Compound, Space group, System, Functional, Isotropic Eliashberg T_c [K], lab value
In3O2, R-3m, spin-orbit: if heavy, isotropic Eliashberg theory in r2SCAN, 1.5, -
SrCa3Al4Si4, P-6m2, -, isotropic Eliashberg theory in r2SCAN, 6.0, -
ScSe, P63/mmc, spin-orbit: if heavy, isotropic Eliashberg theory in r2SCAN, 0.0, -
Zr₅O₂N, C2/c, -, isotropic Eliashberg theory in r2SCAN, 1.3, -
Sc4S3, R-3m, spin-orbit: if heavy, isotropic Eliashberg theory in r2SCAN, 0.1, -
Ga₃S₄ (gallium sulfide), P3̄m1, spin-orbit: if heavy, isotropic Eliashberg theory in r2SCAN, 6.8, -
Ti3Ru3AsP2, P3, -, isotropic Eliashberg theory in PBEsol, 17.1, -
Zr₇N (zirconium nitride), R3̄, spin-orbit: if heavy, isotropic Eliashberg theory in r2SCAN, 6.6, -
YSc₄O (yttrium scandium oxide), Cmcm, -, isotropic Eliashberg theory in r2SCAN, 0.6, -
intermetallic V₆CoGa, Pm3̄, spin-orbit: if heavy, isotropic Eliashberg theory in r2SCAN, 20.6, -
Mg₃B₅C, Cmmm, -, isotropic Eliashberg theory in r2SCAN, 1.9, -
LaRu₂As₂ (lanthanum ruthenium arsenide), I4/mmm, -, isotropic Eliashberg theory in r2SCAN, 6.2, "superconducting temperature = 7 K (the onset of the transition, by magnetic susceptibility, on a polycrystal)"
Ti₆O (titanium oxide), P3̄1c, -, isotropic Eliashberg theory in r2SCAN, 0.9, -
Mo4Ge3Si, R3, spin-orbit: if heavy, isotropic Eliashberg theory in r2SCAN, 9.8, -
Ti₈N₇ (titanium nitride), Fm3̄m, -, isotropic Eliashberg theory in r2SCAN, 18.3, -
Sc8O7, R-3m, -, isotropic Eliashberg theory in r2SCAN, 15.8, -